DFT results

hybrid DFT (HSE06) run on Sr₃V₂O₈ (space group Cmce) finished: highest vibration at Γ, without the longitudinal shift, in HSE06 = 887 cm⁻¹
hybrid DFT (HSE06) run on NiRhTeO₆ (space group P4₂nm) finished: highest vibration at Γ, without the longitudinal shift, in HSE06 = 779 cm⁻¹, strength of the strongest infrared line in HSE06 = 2414 km/mol per formula unit, strength per volume of all the infrared lines in HSE06 = 94.05 km/mol per Å³, share of the strongest infrared line in the strength of all, in HSE06 = 27 %, frequency of the strongest infrared line in HSE06 = 526 cm⁻¹
HSE06+D3 run on SnGeO3 (space group R-3) finished: highest vibration at Γ, without the longitudinal shift, in HSE06 = 748 cm⁻¹, share of the strongest infrared line in the strength of all, in HSE06 = 53 %, strength of the strongest infrared line in HSE06 = 2312 km/mol per formula unit, strength per volume of all the infrared lines in HSE06 = 61.71 km/mol per Å³, frequency of the strongest infrared line in HSE06 = 503 cm⁻¹
hybrid DFT (HSE06) run on monoclinic CuO (space group C2/c) finished: highest vibration at Γ, without the longitudinal shift, in HSE06 = 680 cm⁻¹, strength of the strongest infrared line in HSE06 = 364 km/mol per formula unit, strength per volume of all the infrared lines in HSE06 = 38.99 km/mol per Å³, share of the strongest infrared line in the strength of all, in HSE06 = 43 %, frequency of the strongest infrared line in HSE06 = 541 cm⁻¹ [lab value: highest zone-centre phonon 625 cm⁻¹ (monoclinic (tenorite), powder, 300 K, Raman spectroscopy)]
hybrid DFT (HSE06) run on CaSc₂O₄ (space group Fd-3m) finished: highest vibration at Γ, without the longitudinal shift, in HSE06 = 640 cm⁻¹, strength of the strongest infrared line in HSE06 = 4778 km/mol per formula unit, strength per volume of all the infrared lines in HSE06 = 67.79 km/mol per Å³, share of the strongest infrared line in the strength of all, in HSE06 = 76 %, frequency of the strongest infrared line in HSE06 = 286 cm⁻¹
hybrid DFT (HSE06) run on NaCuO₂ (space group C2/m) finished: highest vibration at Γ, without the longitudinal shift, in HSE06 = 699 cm⁻¹, strength of the strongest infrared line in HSE06 = 1311 km/mol per formula unit, strength per volume of all the infrared lines in HSE06 = 38.88 km/mol per Å³, share of the strongest infrared line in the strength of all, in HSE06 = 73 %, frequency of the strongest infrared line in HSE06 = 605 cm⁻¹
hybrid DFT (HSE06) run on Cu₂NiO₂ (space group C2/c) finished: highest vibration at Γ, without the longitudinal shift, in HSE06 = 615 cm⁻¹, strength of the strongest infrared line in HSE06 = 524 km/mol per formula unit, strength per volume of all the infrared lines in HSE06 = 24.55 km/mol per Å³, share of the strongest infrared line in the strength of all, in HSE06 = 33 %, frequency of the strongest infrared line in HSE06 = 599 cm⁻¹
hybrid DFT (HSE06) run on Na₆SnBr₈ (space group Fm-3m) finished: highest vibration at Γ, without the longitudinal shift, in HSE06 = 188 cm⁻¹, strength of the strongest infrared line in HSE06 = 1328 km/mol per formula unit, strength per volume of all the infrared lines in HSE06 = 3.98 km/mol per Å³, share of the strongest infrared line in the strength of all, in HSE06 = 76 %, frequency of the strongest infrared line in HSE06 = 119 cm⁻¹
hybrid DFT (HSE06) run on In₂IrO₆ (space group P4₂/mnm) finished: highest vibration at Γ, without the longitudinal shift, in HSE06 = 803 cm⁻¹, strength of the strongest infrared line in HSE06 = 2870 km/mol per formula unit, strength per volume of all the infrared lines in HSE06 = 94.55 km/mol per Å³, share of the strongest infrared line in the strength of all, in HSE06 = 28 %, frequency of the strongest infrared line in HSE06 = 597 cm⁻¹
HSE06+D3 run on SbSe2 (space group C2/m) (remark: relaxed again to a volume 9% smaller than its try's) finished: highest vibration at Γ, without the longitudinal shift, in HSE06 = 270 cm⁻¹, share of the strongest infrared line in the strength of all, in HSE06 = 41 %, strength of the strongest infrared line in HSE06 = 580 km/mol per formula unit, strength per volume of all the infrared lines in HSE06 = 18.81 km/mol per Å³, frequency of the strongest infrared line in HSE06 = 34 cm⁻¹
hybrid DFT (HSE06) run on stannite-type Cu₂ZnSiTe₄ finished: highest vibration at Γ, without the longitudinal shift, in HSE06 = 365 cm⁻¹, strength of the strongest infrared line in HSE06 = 404 km/mol per formula unit, strength per volume of all the infrared lines in HSE06 = 4.70 km/mol per Å³, share of the strongest infrared line in the strength of all, in HSE06 = 40 %, frequency of the strongest infrared line in HSE06 = 337 cm⁻¹
HSE06+D3 run on As₄S₃ (space group Pnma) finished: highest vibration at Γ, without the longitudinal shift, in HSE06 = 393 cm⁻¹, share of the strongest infrared line in the strength of all, in HSE06 = 29 %, strength of the strongest infrared line in HSE06 = 155 km/mol per formula unit, strength per volume of all the infrared lines in HSE06 = 3.15 km/mol per Å³, frequency of the strongest infrared line in HSE06 = 379 cm⁻¹ [lab value: highest zone-centre phonon 368 cm⁻¹ (Raman)]
hybrid DFT (HSE06) run on Sr8Bi5I (space group I-4) finished: highest vibration at Γ, without the longitudinal shift, in HSE06 = 134 cm⁻¹, strength of the strongest infrared line in HSE06 = 724 km/mol per formula unit, strength per volume of all the infrared lines in HSE06 = 4.09 km/mol per Å³, share of the strongest infrared line in the strength of all, in HSE06 = 33 %, frequency of the strongest infrared line in HSE06 = 97 cm⁻¹
hybrid DFT (HSE06) run on pyrophanite (MnTiO3) (space group R-3) finished: highest vibration at Γ, without the longitudinal shift, in HSE06 = 699 cm⁻¹, scattering efficiency of the strongest Raman line above 50 cm⁻¹ in HSE06 = 1302.9 10⁻⁹ per cm and steradian, scattering efficiency of all the Raman lines above 50 cm⁻¹, longitudinal ones aside, in HSE06 = 2588.4 10⁻⁹ per cm and steradian, share of the strongest Raman line in the spectrum's area, in HSE06 = 50 %, frequency of the strongest Raman line in HSE06 = 699 cm⁻¹ [lab value: highest zone-centre phonon 684 cm⁻¹ (ilmenite, ceramic, 300 K, Raman spectroscopy)]
hybrid DFT (HSE06) run on 2H-CuCrO₂ finished: highest vibration at Γ, without the longitudinal shift, in HSE06 = 757 cm⁻¹, strength of the strongest infrared line in HSE06 = 1614 km/mol per formula unit, strength per volume of all the infrared lines in HSE06 = 48.66 km/mol per Å³, share of the strongest infrared line in the strength of all, in HSE06 = 76 %, frequency of the strongest infrared line in HSE06 = 500 cm⁻¹ [lab value: CuCrO2 (3-layer polytype, R-3m): highest zone-centre phonon 702.7 cm⁻¹ (powder, Raman)]
hybrid DFT (HSE06) run on GdCuO₂ (space group R-3m) finished: highest vibration at Γ, without the longitudinal shift, in HSE06 = 665 cm⁻¹, strength of the strongest infrared line in HSE06 = 1284 km/mol per formula unit, strength per volume of all the infrared lines in HSE06 = 32.42 km/mol per Å³, share of the strongest infrared line in the strength of all, in HSE06 = 61 %, frequency of the strongest infrared line in HSE06 = 296 cm⁻¹